HSE06 hybrid DFT run on InFeMn6O2 in Fm-3m, -2.4% isotropic strain within the (001) plane finished: computed VBM–CBM gap = 0.0 eV
optB88-vdW run on Sr6N2BiAs in Fm-3m finished: computed VBM–CBM gap = 0.2 eV
DFT-LDA run on CuPS3 in P42/mnm, at 2 GPa finished: computed VBM–CBM gap = 1.2 eV; vs observed: CuPS3 (P42/mnm) at ambient pressure: band gap 2.2 eV (298 K, UV-vis diffuse reflectance)
r2SCAN meta-GGA run on Ir3CuAl3 in R3m, on the lattice of Ni3CuAl3 finished: computed VBM–CBM gap = 0.0 eV
HISS run on TiSiGe in Amm2, +1.5% biaxial strain in the (010) plane, other dimensions held finished: computed VBM–CBM gap = 0.0 eV
optB88-vdW run on Nb3TiSi2Sn2 in P-3m1, P-3m1 order with 20% unlike pairs finished: computed VBM–CBM gap = 0.0 eV
MS-B86bl run on C28H10F8Te4 in P21/c finished: computed VBM–CBM gap = 1.4 eV
HSE06 hybrid DFT run on Bi2Ba2O5 in Ima2 finished: computed VBM–CBM gap = 2.5 eV